First-principles data

marcasite-type RuAs2 was studied in PBEsol, where its V/N equals 16.6 A^3/atom. Experiment gives RuAs2 (Pnnm) a volume of 16.61 Å³/atom (diffraction).